OFR2 gives the neutral B interstitial (Bᵢ) in tetragonal Zr₄Zn₃Al (P4/mmm) (32-atom cell) a density of states within about 0.4 eV of the Fermi level of 0.651 states/eV per atom.

r2SCAN+SOC predicts that triclinic CaAu₁₀Ag₂ (P-1) (remark: doubtful) has a density of states within about 0.4 eV of the Fermi level of 0.250 states/eV per atom.

DFT-HSE06 predicts that Hf substituting for Ti (Hf_Ti) in orthorhombic TiTaW₄ (Cmmm) (1 in 6) has a density of states within about 0.4 eV of the Fermi level of 0.580 states/eV per atom.

AM05 predicts that a neutral vacant Pt site (Va_Pt) (5-fold site) in tetragonal Zr₂RuPt₃Si₄ (P-4m2) (30-atom cell) has a density of states within about 0.4 eV of the Fermi level of 0.338 states/eV per atom.

AM05 gives tetragonal CoSn₂ (I4/mcm) a density of states within about 0.4 eV of the Fermi level of 0.582 states/eV per atom.

r2SCAN+SOC predicts that neutral antisite Te on the Ge sublattice (Te_Ge) in trigonal Y₃GeTe₂ (P-3m1) (24-atom cell) has a density of states within about 0.4 eV of the Fermi level of 0.399 states/eV per atom.

HSE06+D3(BJ) gives I substituting for Se (I_Se) (site 2 of 4) in hexagonal TiMo₃Se₈ (P-6m2) (1 in 24) a density of states within about 0.4 eV of the Fermi level of 0.231 states/eV per atom.

DFT-PBEsol predicts that Bi substituting for Pt (Bi_Pt) in trigonal ZrPtSe₂Te₂ (P-3m1) (1 in 4) has a density of states within about 0.4 eV of the Fermi level of 0.355 states/eV per atom.

DFT-r2SCAN gives LaAu9Zn3 (P-1) a density of states within about 0.4 eV of the Fermi level of 0.325 states/eV per atom.

DFT-PBEsol predicts that Pt substituting for Rh in TaRh2Zn (I4/mmm) (1 in 16) has a density of states within about 0.4 eV of the Fermi level of 0.340 states/eV per atom.

DFT (LDA) gives tetragonal CoNi₂Ir (P4/mmm) a density of states within about 0.4 eV of the Fermi level of 1.589 states/eV per atom, a spin polarisation near the Fermi level of -23.78 % and a largest spin moment on one atom of 1.549 μB.

vdW-DF2 predicts that perovskite Ti₃AlC has a density of states within about 0.4 eV of the Fermi level of 0.790 states/eV per atom.

HSE03 predicts that Bi substituting for Sn (Bi_Sn) in monoclinic La₃SnO₃ (C2/m) (1 in 4) (remark: doubtful: the average over energy may be far from the value at the Fermi level itself, and can even change the other way) has a density of states within about 0.4 eV of the Fermi level of 0.174 states/eV per atom.

optB86b-vdW+SOC gives orthorhombic TiV₃S₈ (Immm) a density of states within about 0.4 eV of the Fermi level of 0.705 states/eV per atom.

DFT (LDA) predicts that a neutral C vacancy (site 1 of 5) in Nb2Si3C5 (P3m1) (40-atom cell) has a density of states within about 0.4 eV of the Fermi level of 0.336 states/eV per atom.

optPBE-vdW gives C substituting for N (C_N) in MAX-phase Ti₂GaN (12.5% C) a density of states within about 0.4 eV of the Fermi level of 0.454 states/eV per atom.

r2SCAN+SOC gives Hf substituting for Sc (Hf_Sc) (next to 1 Ga, 3 Ni, 4 Rh and 6 Sc) in rhombohedral Sc₄Rh₂NiGa (R-3m) (1 in 16) a density of states within about 0.4 eV of the Fermi level of 0.555 states/eV per atom.

r2SCAN+rVV10 gives monoclinic Hf₃S₄Te₂ (C2/m) (remark: doubtful: the average over energy may be far from the value at the Fermi level itself, and can even change the other way) a density of states within about 0.4 eV of the Fermi level of 0.135 states/eV per atom.

DFT-r2SCAN gives Ti substituting for Nb (Ti_Nb) (site 1 of 3) in tetragonal Nb₅Mo (P4/mmm) (1 in 20) a density of states within about 0.4 eV of the Fermi level of 1.191 states/eV per atom.

DFT-PBEsol predicts that Ga substituting for Zn in Cu7Zn (Fm-3m) (1 in 4) has a density of states within about 0.4 eV of the Fermi level of 0.291 states/eV per atom.

DFT-HSE06 gives Sb substituting for Nb (Sb_Nb) (site 1 of 2) in orthorhombic ZrNb₂VN₄ (Pmm2) (12.5% Sb) a density of states within about 0.4 eV of the Fermi level of 0.267 states/eV per atom.

OFR2 gives neutral antisite Ni on the Al sublattice (Ni_Al) in rhombohedral NiAl₆ (R-3) (63-atom cell) a density of states within about 0.4 eV of the Fermi level of 0.381 states/eV per atom.

MS-B86bl predicts that B substituting for C (B_C) (site 2 of 2) in monoclinic Si₇C (Cm) (1 in 4) has a density of states within about 0.4 eV of the Fermi level of 0.098 states/eV per atom.

r2SCAN+D3(BJ) predicts that neutral antisite S on the vanadium sublattice (S_V) (14-fold site) in tetragonal V₂S (P4/nmm) (24-atom cell) has a density of states within about 0.4 eV of the Fermi level of 0.689 states/eV per atom.

DFT-PBEsol predicts that tetragonal Ru₅Pt₄ (I4/mmm) has a density of states within about 0.4 eV of the Fermi level of 0.941 states/eV per atom.

BEEF-vdW predicts that Br substituting for S (Br_S) (site 2 of 5) in monoclinic Nb₂W₂S₅Te₃ (Cm) (1 in 10) (remark: doubtful: the cells may differ in a second way, such as a distortion that only some of them made, so their differences needn't come from the stated change) has a density of states within about 0.4 eV of the Fermi level of 0.374 states/eV per atom.

OFR2 predicts that orthorhombic La₂NiO₄ (Cmce) has a density of states within about 0.4 eV of the Fermi level of 0.236 states/eV per atom, a spin polarisation near the Fermi level of -59.88 % and a largest spin moment on one atom of 1.159 μB. In experiments on it, the ordered moment is 1.7 μB (for Ni, roughly, by neutron diffraction).

r2SCAN+rVV10+SOC gives NiCo2Se4 (I41/amd) a density of states within about 0.4 eV of the Fermi level of 0.526 states/eV per atom.

DFT (LDA) predicts that C substituting for B (C_B) in tetragonal YMn₂B₂ (I4/mmm) (1 in 10) has a density of states within about 0.4 eV of the Fermi level of 0.688 states/eV per atom, a spin polarisation near the Fermi level of 3.12 %, a net spin moment of the cell of 16.02 μB and a largest spin moment on one atom of 1.847 μB.

r2SCAN+SOC predicts that orthorhombic Ta₄Cr₃ (Cmmm) has a density of states within about 0.4 eV of the Fermi level of 0.777 states/eV per atom.

DFT-r2SCAN predicts that Cd substituting for Sn (Cd_Sn) in cubic Cu₄ZnSn (F-43m) (1 in 4) has a density of states within about 0.4 eV of the Fermi level of 0.340 states/eV per atom.

DFT-PBEsol predicts that a neutral C interstitial in La2Zn5Al3 (P-4m2) (30-atom cell) has a density of states within about 0.4 eV of the Fermi level of 0.422 states/eV per atom.